Within DFT (PBEsol), PtGe2 (Pnnm) (+1% biaxial strain in the (001) plane) is found to have an atomic volume of 17.5 A^3/atom. Experimentally, unstrained PtGe2 (Pnnm) has a volume of 17.39 Å³/atom (diffraction). Within PET-MAD-S 1.6 (machine-learned potential), WC-type niobium nitride (under biaxial strain of -4.5% in the (0001) plane) is found to have an atomic volume of 10.2 A^3/atom. Measurements on unstrained NbN (P-6m2) find a volume of 10.44 Å³/atom (diffraction). Pb3ZrTi2O9 (P4mm, no. 99) was studied in SevenNet-0 (machine-learned potential) (remark: doubtful: it relaxed to a cell whose proportions differ from the given one's by over 8%), where its atomic volume equals 14.2 A^3/atom. Within PBE+D3(BJ), In3GaTe2Se2 (P3m1) is found to have an atomic volume of 31.1 A^3/atom.